Computed values

[r2SCAN+rVV10] BaSrPt2 (Pmmn), (001) surface: work function = 2.05 eV
[r2SCAN+rVV10] Heusler YbPd2Pb(110) surface: surface energy = 1.10 J/m²
[r2SCAN+rVV10] ZrRhZn(001) surface (Cmcm): surface energy = 2.04 J/m²
[band alignment in G0W0 (on r2SCAN's bands)] PbSnF8(101) surface (I-4m2): ionisation energy by G0W0 = 12.63 eV, electron affinity by G0W0 at the most stable face = 7.27 eV
[r²SCAN] Ca5Pt2As (I4/mcm): volume = 25.9 Å³ per atom
[our DFT code (r2SCAN)] Nb-doped MoS2 (10^18.7 cm⁻³) grown at 1100 °C with an anion share of 0.75: log10 of the holes per cm³ = 18.19, log10 of the solubility per cm³ = 20.85, supersaturation = -1.17 eV
[r²SCAN] ErThAl4 (P6/mmm): formation energy = -0.50 eV per atom
[r²SCAN] KLaTiO4 (P4/nmm): net magnetic moment = 0.00 μB per atom
[RPBE] Sc2Ni2PbBi(001) surface (P-4m2): adsorption energy of C by RPBE = 2.85 eV
[r²SCAN] ScInF6 (P2/c): net magnetic moment = 0.00 μB per atom
[HSE] tricadmium silicate (Cd3SiO5) (P4/nmm): theoretical band gap = 2.52 eV
[r²SCAN] Ag2Re3Se6 (C2/c): volume = 24.6 Å³ per atom
[r²SCAN] stishovite (silica) (P4_2/mnm): theoretical band gap = 6.51 eV [lab value: optical gap = 8.75 eV (single crystal, 290 K, optical absorption threshold)]
[r²SCAN] Mo2Ga2C (P6_3/mmc): volume = 14.4 Å³ per atom
[r²SCAN] SrIF (Pnma): density = 4.58 g/cm³, energy above competing phases = 46 meV/atom, cohesive energy = 4.41 eV/atom
[r2SCAN+rVV10] tungsten trioxide (WO3) (P2_1/c), (102) surface plane, atoms: as cut: semilocal ionisation energy = 7.26 eV, semilocal electron affinity = 4.91 eV
[a learned potential, on slabs that it relaxed and DFT didn't] Li2PdH (P3m1), face: (0 0 1): mean surface energy of the equilibrium shape, from slabs that a learned potential relaxed and DFT didn't = 0.79 J/m², share of the equilibrium shape on its main form of face, from slabs that a learned potential relaxed and DFT didn't = 48 %, flatness of the equilibrium shape, from slabs that a learned potential relaxed and DFT didn't = 1, elongation of the equilibrium shape, from slabs that a learned potential relaxed and DFT didn't = 1.4, sphericity of the equilibrium shape, from slabs that a learned potential relaxed and DFT didn't = 0.92
[our DFT code (PBEsol)] C: diamond with 4 H added, in charge state −1, structure cad9bd: energy from the start = -4.54 eV
[VASP (PBE)] 3C-SiC voltage-blocking layer 4 µm thick with a dopant concentration of 7·10¹⁵ cm⁻³: breakdown voltage = 341 V, peak field at breakdown = 1.10 MV/cm, field at which electrons ionise 10⁴ times per cm = 1.08 MV/cm
[our DFT code (r2SCAN)] Na-doped SnS (10^19 cm⁻³) grown at 600 °C with an anion share of 1: log10 of the holes per cm³ = 20.25, log10 of the compensating charge per cm³ = 14.3, log10 of the solubility per cm³ = 20.62, supersaturation = -0.410 eV
[HSE (33% exact exchange) defect energies with mass action] CuGaS2, doped with 10^20 cm⁻³ Zn, grown at 950 °C with anion share 1 and copper share 1 (remark: in holes, at the solubility limit): log10 of the doping limit per cm³ = 19.58
[r²SCAN] ScFeP (Pnma): formation energy = -1.07 eV per atom
[r2SCAN+rVV10] Ca3PI3 (Pm-3m): volume = 33.1 Å³ per atom [lab value: Ca3PI3 (I4132): volume = 33.35 Å³/atom (diffraction)]
[r2SCAN+rVV10] ThSnTe3 (Pnma): net magnetic moment = 0.00 μB per atom